Calculated properties

r2SCAN+rVV10 predicts that ReMoS₄ (P6̄m2) (at 6 GPa) has a mean atomic volume of 16.4 Å^3/atom.

AM05 predicts that AlScLa₂O₆ (P6̄m2) has a mean atomic volume of 14.3 Å^3/atom.

r²SCAN predicts that GaTa₃ (Cmmm) has a mean atomic volume of 17.3 Å^3/atom.

BLYP predicts that In3P2Sb (Imm2) has a mean atomic volume of 31.6 Å^3/atom.

PBEsol gives HfSn3S8 (Pmmm) a mean atomic volume of 22.3 Å^3/atom.

PET-OMat-S (machine-learned potential) predicts that tantalum nitride (TaN) (P6₃/mmc) has a mean atomic volume of 10.9 Å^3/atom. Experimentally, TaN (P6/mmm) has a volume of 11.28 Å³/atom (diffraction).

PBEsol gives LiNbO3-type zinc metatitanate a mean atomic volume of 10.2 Å^3/atom.

MACE-MPA-0 (machine-learned potential) predicts that AlTa (R3̄m) has a mean atomic volume of 17.2 Å^3/atom.

PBEsol predicts that MgAl2O4 spinel (Fd-3m) (-0.5% biaxial strain in the (001) plane) has a mean atomic volume of 9.5 Å^3/atom. As measured, unstrained MgAl2O4 (Fd-3m) has a volume of 9.42 Å³/atom (diffraction).

r²SCAN gives CdCs₂Se₂O₆ (R3̄m) a mean atomic volume of 18.8 Å^3/atom. As measured, CdCs2Se2O6 (R-3m) has a volume of 18.52 Å³/atom (298 K, diffraction).

PBE predicts that ScRbH₄ (I4̄m2) has a mean atomic volume of 16.5 Å^3/atom.

PBE predicts that cesium thallium trichloride (CsTlCl₃) (Fm3̄m) (+1% uniaxial strain along [111]) has a mean atomic volume of 36.5 Å^3/atom.

PBEsol predicts that TiO2-II (Pbcn) has a mean atomic volume of 10.2 Å^3/atom. As measured, TiO2 (P42/mnm) has a volume of 10.39 Å³/atom (diffraction).

r²SCAN predicts that rhombohedral AlBiO₃ (R3c) (-1% biaxial strain in the (0001) plane) has a mean atomic volume of 10.8 Å^3/atom.

PBEsol predicts that cubic perovskite HfSnO₃ (remark: doubtful) has a mean atomic volume of 13.7 Å^3/atom.

PBEsol gives SrZrO2 (R3m) a mean atomic volume of 18.7 Å^3/atom.

SevenNet-l3i5 (machine-learned potential) predicts that MoTiSi₄ (Amm2) (-2.4% biaxial strain in the (100) plane) has a mean atomic volume of 14.0 Å^3/atom.

PBE predicts that GaAlSc₂O₆ (R3) (+1.2% biaxial strain in the (0001) plane) has a mean atomic volume of 10.7 Å^3/atom.

PET-OMat-S (machine-learned potential) gives CuLiRbBr₄ (I4̄m2) a mean atomic volume of 36.5 Å^3/atom.

MACE-MPA-0+D3(BJ) (machine-learned potential) predicts that Zn₄Mg₂SSe₅ (P3m1) has a mean atomic volume of 23.4 Å^3/atom.

PET-MAD-S 1.6 (machine-learned potential) predicts that Rb2CaZnF6 (P4/mmm) has a mean atomic volume of 15.8 Å^3/atom.

PET-OMat-S (machine-learned potential) gives SnTeO₄ (Cmmm) a mean atomic volume of 13.8 Å^3/atom.

PBE predicts that HAlSe₂ (Pnma) has a mean atomic volume of 21.7 Å^3/atom.

PET-OMAD-S+D3(BJ) (machine-learned potential) gives GeSiC2 (R3m) (at 4.5 GPa) a mean atomic volume of 11.2 Å^3/atom.

PBE+U gives PbEu₅Ge₅ (P6̄m2) a mean atomic volume of 27.9 Å^3/atom.

PBEsol gives AlCu₂Ag (F4̄3m) (at 6 GPa) a mean atomic volume of 13.0 Å^3/atom.

r²SCAN gives Ta2Se5 (Cmmm) a mean atomic volume of 28.4 Å^3/atom.

PBEsol gives Sn₄ZnCdO₁₀ (Amm2) a mean atomic volume of 13.7 Å^3/atom.

PBEsol predicts that Ga₃As₂Sb (C222) has a mean atomic volume of 24.6 Å^3/atom.

SevenNet-0 (machine-learned potential) predicts that Pd3Bi2S2 (C2/m) has a mean atomic volume of 21.5 Å^3/atom.

PBEsol gives Pb2ZrTiO6 (P4/mmm) a mean atomic volume of 13.1 Å^3/atom.

PBEsol predicts that NiPtFe₃ (P4mm) has a mean atomic volume of 12.0 Å^3/atom.